Computed values

PBEsol gives Hf substituting for Pu in PuRuB4 [Cmmm] (1 in 4) (remark: not the ground state) an a-axis lattice constant of 7.279 angstrom, a unit-cell edge length b of 9.319 angstrom, a c-axis length of 3.443 angstrom, an average distance from the dopant site to its 18 nearest neighbors of 2.741 angstrom and a change in average atomic volume of -1.858 %.
r2SCAN gives CrRu2Sn [R-3m] an a-axis lattice constant of 4.378 angstrom and a c-axis length of 10.71 angstrom.
r2SCAN gives Ir5La2B4 [#69] an a-axis lattice constant of 5.558 angstrom, a unit-cell edge length b of 10.10 angstrom and a c-axis length of 11.35 angstrom.
r2SCAN gives Be substituting for Al (next to 1 As and 3 P) in AlGa2PAs2 [#156] (sublattice concentration 1/8) an a-axis lattice constant of 3.943 angstrom, a c-axis length of 19.36 angstrom, an average distance from the dopant site to its 4 nearest neighbors of 2.280 angstrom and a change in average atomic volume of -1.097 %.
r2SCAN gives Nb3LiO8 [#14] an a-axis lattice constant of 7.494 angstrom, a unit-cell edge length b of 5.025 angstrom, a c-axis length of 15.33 angstrom, a ρ of 4.987 g/cm³, an average nearest-neighbor distance of 1.892 angstrom and a lattice parameter β (conventional cell) of 107.3 degrees. In the lab, it shows a = 7.459, b = 5.034, c = 15.27 Å (crystal structure determination, on the paper's own axes).
r2SCAN gives P substituting for As (site 1 of 2) in Mo3K2As3 [#187] (sublattice concentration 1/12) an a-axis lattice constant of 10.16 angstrom, a c-axis length of 4.432 angstrom, an average distance from the dopant site to its 4 nearest neighbors of 2.517 angstrom and a change in average atomic volume of -0.435 %.
r2SCAN+rVV10 gives S substituting for O in TlWOBr4 [#2] (sublattice concentration 1/4) an a-axis lattice constant of 3.976 angstrom, a unit-cell edge length b of 6.779 angstrom, a c-axis length of 7.590 angstrom, an average distance from the dopant site to its 2 nearest neighbors of 2.198 angstrom and a change in average atomic volume of 2.726 %.
r2SCAN predicts that AuPd4Sc5 [#123] has an a-axis lattice constant of 3.287 angstrom, a c-axis length of 16.84 angstrom, a ρ of 7.736 g/cm³, an average nearest-neighbor distance of 2.862 angstrom and a shortest interatomic contact of 2.854 angstrom.
r2SCAN predicts that Sc substituting for Nb in D022 Al3Nb [#139] (20% Sc-doped) has an a-axis lattice constant of 3.853 angstrom, a c-axis length of 8.665 angstrom, an average distance from the dopant site to its 12 nearest neighbors of 2.858 angstrom and a change in average atomic volume of 1.989 %.
r2SCAN predicts that Cs substituting for Ba in Sn4Ag3AuBa2 [#21] (sublattice concentration 1/6) has an a-axis lattice constant of 6.833 angstrom, a unit-cell edge length b of 6.865 angstrom, a c-axis length of 11.52 angstrom, an average distance from the dopant site to its 16 nearest neighbors of 3.766 angstrom and a change in average atomic volume of 1.146 %.
PBEsol predicts that PtCo3Fe3Mn [#99] (remark: not the ground state) has an a-axis lattice constant of 3.574 angstrom and a c-axis length of 7.278 angstrom.
r2SCAN predicts that Y substituting for Sr in Ba3Sr2Sb3 [P63/mcm] (1 in 12) has an a-axis lattice constant of 9.898 angstrom, a c-axis length of 7.600 angstrom, an average distance from the dopant site to its 14 nearest neighbors of 3.801 angstrom and a change in average atomic volume of -0.981 %.
r2SCAN gives As substituting for Se in Cu2CdSnS2Se2 [Fmm2] (1 in 8) an a-axis lattice constant of 8.009 angstrom, a unit-cell edge length b of 8.089 angstrom, a c-axis length of 11.25 angstrom, an average distance from the dopant site to its 4 nearest neighbors of 2.460 angstrom and a change in average atomic volume of -0.136 %.
r2SCAN gives Sn2Tl4La3 [#12] an a-axis lattice constant of 12.46 angstrom, a unit-cell edge length b of 4.789 angstrom, a c-axis length of 9.493 angstrom, a ρ of 8.834 g/cm³, an average nearest-neighbor distance of 3.068 angstrom and a lattice parameter β (conventional cell) of 102.4 degrees.
r2SCAN gives Ba4B2N4O [#64] an a-axis lattice constant of 15.81 angstrom, a unit-cell edge length b of 7.296 angstrom and a c-axis length of 7.323 angstrom. In the lab, it shows a = 15.753, b = 7.291, c = 7.319 Å (diffraction, on the paper's own axes).
r2SCAN gives Pt12W [#204] an a-axis lattice constant of 7.437 angstrom, a ρ of 20.39 g/cm³, an average nearest-neighbor distance of 2.666 angstrom and a shortest interatomic contact of 2.666 angstrom.
HSE06 gives N substituting for O (site 2 of 7) in CoBaP2O7 [#2] (3.57% N-doped) an a-axis lattice constant of 5.314 angstrom, a unit-cell edge length b of 7.521 angstrom, a c-axis length of 7.607 angstrom, a mean dopant–nearest-neighbour distance of 1.623 angstrom and a change in average atomic volume of 0.117 %.
r2SCAN gives Lu substituting for Ca in HfCaSiO5 [#15] (16.7% Lu-doped) an a-axis lattice constant of 6.748 angstrom, a unit-cell edge length b of 8.881 angstrom, a c-axis length of 7.369 angstrom, an average distance from the dopant site to its 5 nearest neighbors of 2.319 angstrom and a change in average atomic volume of -0.191 %.
PBEsol predicts that a (001)-cut slab of PtNi (approximately 8 Å thick) has an a-axis lattice constant of 3.687 angstrom, a unit-cell edge length b of 3.687 angstrom, an average nearest-neighbor distance of 2.570 angstrom and an out-of-plane distance between the outermost atoms of 5.660 angstrom.
r2SCAN+D3(BJ) predicts that ZrTeHI [#160] has an a-axis lattice constant of 3.765 angstrom, a c-axis length of 22.42 angstrom, a ρ of 6.276 g/cm³, an average nearest-neighbor distance of 2.557 angstrom and a mean interlayer distance of 7.474 angstrom.
r2SCAN gives trirutile Ta2NiO6 an a-axis lattice constant of 4.731 angstrom and a c-axis length of 9.101 angstrom. In the lab, Ta2NiO6 (P42/mnm) shows a = 4.722, c = 9.15 Å (tri-rutile, powder, diffraction).
r2SCAN predicts that Fe substituting for Ru in AlRu2Si [#123] (sublattice concentration 1/16) has an a-axis lattice constant of 2.926 angstrom, a c-axis length of 5.892 angstrom, an average distance from the dopant site to its 14 nearest neighbors of 2.679 angstrom and a change in average atomic volume of -0.807 %.
PBEsol gives In substituting for Bi (5-fold site) in Bi2Ag2Ba [#67] (sublattice concentration 1/12) (remark: doubtful: the k-mesh, or the interpolation on it, may be too coarse) an a-axis lattice constant of 6.896 angstrom and a unit-cell edge length b of 6.939 angstrom.
r2SCAN predicts that InCu3Ag [#2] has an a-axis lattice constant of 4.859 angstrom, a unit-cell edge length b of 4.985 angstrom and a c-axis length of 6.747 angstrom.